Calculated properties

compound & symmetry & system & functional & remark & result & lab value \\
\hline
hexagonal Re1 Te4 W1 & P$\bar{6}$m2 & - & rev-vdW-DF2 & - & enthalpy of formation 0.09 eV/atom & - \\
YScHf2O7 & C2 & - & RPBE & doubtful: it includes the strain energy of another functional's geometry & enthalpy of formation -3.33 eV/atom & - \\
cubic Ni6 Pr3 Si2 & Im$\bar{3}$m & - & PBE & - & cell volume per atom 16.4 Å³/atom & - \\
orthorhombic Ba1 Nb5 O16 V1 & Amm2 & - & PBE+U & - & cell volume per atom 13.5 Å³/atom & - \\
GaSb2BBi4 & P3m1 & - & PBE & - & density of states within about 0.2 eV of the Fermi energy 0.306 states/eV per atom & - \\
tetragonal In1 Na1 O1 & P4/mmm & -1.5% biaxial strain in the (001) plane & PBE & - & cell volume per atom 17.1 Å³/atom & - \\
HfTaC2 & R-3m & -0.5% biaxial strain in the (0001) plane & MACE-MPA-0 (machine-learned potential) & - & cell volume per atom 11.7 Å³/atom & - \\
BPO4 & I222 & +3% uniaxial strain along [100], other dimensions held & PBE+D3(BJ) & - & mean nearest-neighbour (NN) spacing 1.535 Å; minimum distance from B to its nearest neighbors 1.526 Å; d$_{max}$ from B to its first coordination shell 1.526 Å & - \\
BaSiCO & P3m1 & - & SevenNet-0 (machine-learned potential) & - & enthalpy of formation -0.87 eV/atom & - \\
trigonal Mo1 S1 Se3 W1 & P3m1 & -1% uniaxial strain along [11-20] & GFN1-xTB (tight binding) & - & cell volume per atom 18.6 Å³/atom & - \\
orthorhombic Ba1 Cs1 I3 & Pnma & -1.5% uniaxial strain along [001] & r2SCAN & - & lattice constant a 9.364 Å; length of lattice vector b 5.361 Å; c lattice constant 20.11 Å; density ρ 4.283 g/cm³; mean nearest-neighbour (NN) spacing 3.534 Å; minimum distance from Ba to its nearest neighbors 3.412 Å & Ba1 Cs1 I3 (phase not stated): density = 4.8 g/cm³ (single crystal, Eu-doped) \\
cubic SrHfO3 & Pm-3m & - & PBEsol & - & density ρ 7.591 g/cm³; mean nearest-neighbour (NN) spacing 2.218 Å; lattice constant a 4.096 Å; shortest Hf nearest-neighbor distance 2.048 Å & a = 4.08 Å (perovskite, cubic perovskite cell); SrHfO3 (perovskite): density = 7.74 g/cm³ (from unit-cell volume) \\
LaFeAl2O6 & I-42m & - & PBEsol & not the ground state & lowest zone-centre optic mode frequency (negative when imaginary) -226.2 1/cm & - \\
TeSe5 & C2 & +2.4% biaxial strain in the (001) plane & PBE+D3(BJ) & - & theoretical lowest direct band-gap energy E$_{dir}$ 0.432 eV & - \\
monoclinic As2 In6 P1 Sb3 & Cm & -1% biaxial strain in the (100) plane & r2SCAN & - & d$_{max}$ from In to its first coordination shell 3.194 Å; strain along the (100) plane normal 0.692 % & - \\
monoclinic Cr3 Ge1 Na3 O8 & P2/m & -1% uniaxial strain along [010] & PBEsol & doubtful & effective mass of electrons 2.09 mₑ & - \\
cubic Hf3 N4 Ti1 & Pm$\bar{3}$m & +2.4% uniaxial strain along [111] & PW91 & - & density of states within about 0.2 eV of the Fermi energy 0.370 states/eV per atom & - \\
MgNi2Ge2O8 & P-3c1 & - & PBE+U & - & enthalpy of formation -1.69 eV/atom & - \\
tetragonal Ga1 Li4 Ni5 & P4/m & - & PET-OMat-S (machine-learned potential) & - & bulk modulus K 86 GPa & - \\
W3MoO12 & P4 & - & AM05 & doubtful & directional harmonic mean hole mass ⟨1/m$_h$*⟩⁻¹ 1.732 mₑ & - \\
trigonal Mo1 Re1 S2 Te2 & P3m1 & - & LDA & - & density of states within about 0.2 eV of the Fermi energy 0.433 states/eV per atom & - \\
orthorhombic Al2 Ga1 P3 & C222 & -1% biaxial strain in the (010) plane & PBEsol & - & d$_{max}$ from Al to its first coordination shell 2.359 Å; strain along the (010) plane normal 0.990 % & - \\
θ-Al2O3 & C2/m & at 5 GPa & PBEsol & - & d$_{max}$ from O to its first coordination shell 1.984 Å; relative change in volume ΔV/V$_0$ -2.491 % & - \\
MoReSe4 & P-6m2 & - & PBE & - & density of states within about 0.2 eV of the Fermi energy 0.561 states/eV per atom & - \\
Mg2Zn3O5 & Imm2 & +1.5% biaxial strain in the (010) plane & PBEsol & - & cell volume per atom 12.1 Å³/atom & - \\
CuAl3 & Pm-3m & - & PBEsol & doubtful & average band velocity magnitude at E$_F$ 12.80 10⁵ m/s & - \\
monoclinic Hf1 O8 Zr3 & C2/c & - & PBE & doubtful & directional harmonic mean hole mass ⟨1/m$_h$*⟩⁻¹ 1.592 mₑ & - \\
rhombohedral ferric fluoride & R$\bar{3}$c & -1.5% biaxial strain in the (0001) plane & PBE & - & cell volume per atom 13.9 Å³/atom & unstrained FeF3 (R-3c): volume = 12.98 Å³/atom (diffraction) \\
orthorhombic Ge1 O4 Si1 & Cmmm & -0.8% uniaxial strain along [100] & PBEsol & without LO-TO splitting & highest-frequency Γ mode without LO–TO splitting 880 1/cm & - \\
Li2Ga & Cmcm & +0.5% biaxial strain in the (010) plane & r2SCAN & doubtful & cell volume per atom 15.2 Å³/atom & unstrained Li2Ga (Cmcm): volume = 15.83 Å³/atom (diffraction) \\
Pd2FeCo & Pmm2 & - & LDA & - & density of states within about 0.2 eV of the Fermi energy 0.950 states/eV per atom; average band velocity magnitude at E$_F$ 2.903 10⁵ m/s; spin polarisation in the vicinity of the Fermi level -67.91 %; maximum local spin moment 2.870 Bohr magnetons & - \\
trigonal Mg2 S1 Te1 & P3m1 & - & PBEsol & - & elastic stiffness constant C$_{33}$ 64.73 GPa; elastic stiffness constant C$_{44}$ 12.00 GPa; ν$_H$ 0.358; longitudinal acoustic velocity (polycrystalline average) 4.444 km s⁻¹; transverse acoustic velocity v$_T$ in polycrystalline form 2.092 km s⁻¹; Debye temperature from elastic constants 232.3 K & - \\